Computed values

Crystal	Space group	Theory	Result	experiment
Sr15MnGe16O48	Cm, monoclinic	r²SCAN	heat of formation -2.38 eV per atom	-
magnesium zirconate	R3c, rhombohedral	r²SCAN+rVV10	calculated band gap Eg 5.29 eV	-
BaLaCuTe3	Cmcm	r²SCAN+rVV10	density ρ 6.01 g/cm^3; decomposition energy (negative if stable) -2 meV atom⁻¹; cohesion energy 4.52 eV per atom	-
Ga4As3P	P-43m, cubic	HSE	calculated minimum direct energy gap 1.66 eV	Ga4As3P (alloy, F-43m): band gap = 1.72 eV (film, photoluminescence)